Calculated properties

## trigonal ZnPtSeO<sub>6</sub> [P-31c, no. 163]
r²SCAN+rVV10 results
net magnetization: 0.0 μB/atom

## tetragonal ErCoIn<sub>5</sub> [P4/mmm, no. 123], (001) slab, no spin
DFT-r2SCAN results
surface energy: 0.9 J/m²

## orthorhombic MgFeO(BO<sub>3</sub>) [Pnma, no. 62]
r²SCAN+U results
largest atomic magnetic moment: 3.97 μ_B
J<sub>s</sub>: 0.00 T
min(E<sub>non</sub>-FM) − E<sub>FM</sub>: -19 meV per magnetic atom

## orthorhombic iron disilicide
DFT-r2SCAN results
net magnetization: 0.0 μB/atom

## tetragonal CaPbTe<sub>2</sub> [P4/mmm, no. 123]
r²SCAN+rVV10 results
compression modulus: 44 GPa

## orthorhombic LiCoCrO<sub>4</sub> [Imma, no. 74]
r²SCAN+U results
net magnetization: 0.0 μB/atom

## MnAl3 [I4/mmm]
PBEsol+DMFT at 600 K with a fixed double counting results
proportion of states on the magnetic ions at the poorer edge of the DMFT band gap, defined as 0 if the gap is absent or set by a broad band: 0.00 %

## hexagonal Pr<sub>5</sub>Co<sub>19</sub>B<sub>6</sub> [P6/mmm, no. 191]
DFT-r2SCAN results
energy of the lowest non-altermagnetic order relative to the lowest altermagnetic order: -91.4 meV per magnetic atom

## tetragonal barium ditelluride [I4/mcm, no. 140]
DFT-r2SCAN results
compression modulus: 31 GPa

## zircon-type praseodymium chromate(V)
DFT-r2SCAN results
remark: 4f moments left out
largest atomic magnetic moment: 0.73 μ_B
J<sub>s</sub>: 0.00 T
min(E<sub>non</sub>-FM) − E<sub>FM</sub>: -13 meV per magnetic atom

## ZnSO4·H2O [C2/c], (011) surface
r²SCAN+rVV10 results
ionization energy: 7.8 eV

## monoclinic BaSnS<sub>2</sub> [P2<sub>1</sub>/c, no. 14]
the RPA on formation and cohesion (on r²SCAN's orbitals) results
remark: from white Sn
RPA formation energy: -1.53 eV/atom

## tetragonal Cu<sub>4</sub>MnSe<sub>4</sub> [I-42m, no. 121]
the RPA on formation and cohesion (on r²SCAN's orbitals) results
atomisation energy per atom within the random phase approximation (RPA): 3.10 eV/atom

## rhombohedral CsSbO<sub>3</sub> [R-3, no. 148]
diffusion Monte Carlo on cohesion (with LDA's fixed nodes, against r²SCAN+rVV10) results
change in cohesive energy on going from DFT to diffusion QMC: 0.00 eV/atom

## Ca4YSe5 [I4/mmm]
DFT-r2SCAN results
net magnetization: 0.0 μB/atom

## monoclinic LaV<sub>3</sub>O<sub>9</sub> [P2<sub>1</sub>/m, no. 11]
DFT-r2SCAN results
net magnetization: 0.0 μB/atom

## rhombohedral ErMg<sub>3</sub>Ni<sub>8</sub> [R3m, no. 160]
DFT-r2SCAN results
mass per unit volume: 7.40 g/cc
ΔE vs. competing phases: 13 meV per atom
DOS at E<sub>F</sub>: 1.02 per eV per atom

## rhombohedral Sr<sub>2</sub>Ir<sub>3</sub>O<sub>8</sub> [R-3m, no. 166]
DFT-r2SCAN results
E<sub>f</sub>: -1.6 eV/atom

## Ce3Si2 [P4/mbm]
DFT-r2SCAN results
remark: the magnetic order is undecided
largest atomic magnetic moment: 1.20 μ_B
J<sub>s</sub>: 0.40 T
absolute DOS spin polarization at E<sub>F</sub>: 34 %
min(E<sub>non</sub>-FM) − E<sub>FM</sub>: 1 meV per magnetic atom

## Tl4SeI2 [Pbam], (120) surface
r²SCAN+rVV10 results
surface energy: 0.2 J/m²

## sulvanite (Cu<sub>3</sub>VS<sub>4</sub>), (100) slab
DFT-r2SCAN results
ionization energy: 4.5 eV

## cubic MgZnSn [F-43m, no. 216]
DFT-r2SCAN results
compression modulus: 57 GPa

## double perovskite NiMnSc<sub>2</sub>O<sub>6</sub>, (111) slab
r²SCAN+U results
ionization energy: 6.3 eV

## antifluorite magnesium germanide [Fm-3m, no. 225]
DFT-HSE06 results
calculated min. direct gap: 1.75 eV
experiment: smallest direct gap = 1.64 eV

## tetragonal magnesium germanium nitride [I-42d, no. 122]
DFT-r2SCAN results
compression modulus: 164 GPa

## CaCu5-type lanthanum pentanickel
DFT-r2SCAN results
calculated band gap E<sub>g</sub>: 0.0 eV
experiment: band gap = 0 eV (a metal, no gap)

## orthorhombic FeCoSi [Pnma, no. 62]
DFT-r2SCAN results
shear modulus: 51 GPa
Young's modulus: 141 GPa

## tetragonal Th<sub>3</sub>Al<sub>2</sub>C<sub>2</sub> [I4/mmm, no. 139]
DFT-r2SCAN results
shear modulus: 65 GPa
Young's modulus: 161 GPa

## orthorhombic Ta<sub>2</sub>V<sub>3</sub>B<sub>6</sub> [Cmmm, no. 65]
DFT-r2SCAN results
compression modulus: 291 GPa

## CaAs2P [P-1], (10-1) surface
r²SCAN+rVV10 results
E<sub>vac</sub> − E<sub>F</sub>: 4.9 eV

## orthorhombic silicon disulfide
r²SCAN+rVV10 results
compression modulus: 17 GPa

## GaSiO3 [P1]
DFT-r2SCAN results
shear modulus: 34 GPa
Young's modulus: 82 GPa